Computed values

rigid-ion Morse (force field) run on TiSiO4 [Ima2] finished: volume per atom = 22.5 Å^3/atom
PBEsol run on Ti2N2O [Cmc2_1], +0.75% biaxial strain parallel to (010) finished: ΔE vs. the undeformed cell = 0.801 meV/atom, average in-plane stress (tensile positive) = 1.139 GPa
MACE-MPA-0 (machine-learned potential) run on AlB2N2P [P3m1] finished: volume per atom = 9.6 Å^3/atom
PBE run on O3-type NaCrS2 [R-3m] finished: highest spin magnetic moment among all atomic sites = 2.725 Bohr magnetons; vs observed: ordered moment 3 μB (O3-type layered, rhombohedral, for Cr, quoted experimental value)
PBEsol run on ReTcB4 [C2/m], -0.75% biaxial strain parallel to (001) finished: unit-cell parameter a = 15.58 Å, b-axis length = 2.863 Å, length of lattice vector c = 5.009 Å, volumetric mass density = 10.25 g/cm3, mean distance to the closest neighbouring atom = 1.938 Å, d_min(Re–first shell) = 2.207 Å
PBEsol run on ScGaO3 [C2/m] finished: volume per atom = 11.8 Å^3/atom
AM05 run on L12 ScGa3 [Pm-3m] finished: volume per atom = 16.6 Å^3/atom; vs observed: volume 17.17 Å³/atom (diffraction)
PBEsol run on NiCr2O4 [Fd-3m] finished: unit-cell parameter a = 8.218 Å, volumetric mass density = 5.425 g/cm3, mean distance to the closest neighbouring atom = 1.951 Å, d_min(Cr–first shell) = 1.963 Å, longest Cr bond length in the first coordination shell = 1.963 Å; vs observed: a = 8.318 Å (cubic, X-ray diffraction), density 5.27 g/cm³ (spinel)
HSE06@PBE run on PbCdGeS4 [I-4], biaxially strained by +2.4% in the (001) plane, cell otherwise fixed finished: calculated electronic band gap = 2.88 eV
SevenNet-l3i5+D3(BJ) (machine-learned potential) run on In2CS [R3m] finished: wavenumber of the lowest-lying optical phonon at the Brillouin zone centre (negative if imaginary) = 72.94 1/cm
MACE-MPA-0+D3(BJ) (machine-learned potential) run on InAlO3 [Cm] (remark: without LO-TO splitting) finished: highest phonon wavenumber at q = 0 (without LO–TO splitting) = 768 1/cm
PBE run on Fe3Au3O8 [R32] finished: density of states N(E) averaged over approximately E_F ± 0.4 eV = 0.588 states/eV per atom, spin polarization near the Fermi level = -51.29 %, highest spin magnetic moment among all atomic sites = 2.556 Bohr magnetons
vdW-DF2 run on rocksalt ScN [Fm-3m] finished: volume per atom = 12.1 Å^3/atom; vs observed: volume 10.94 Å³/atom (diffraction)
PET-MAD-S 1.6 (machine-learned potential) run on SrIn2SbP [P6_3mc], +0.5% strain applied along the [0001] axis finished: volume per atom = 30.3 Å^3/atom
LDA run on CaCl2, two-dimensional crystal, ε_yy = +3%, other strain components zero, y in-plane and ⊥ shortest lattice vector finished: EA = 2.59 eV
PBE run on Pb2TiVO6 [Pmm2] finished: electronic density of states at the Fermi level N(E_F) = 0.295 states/eV per atom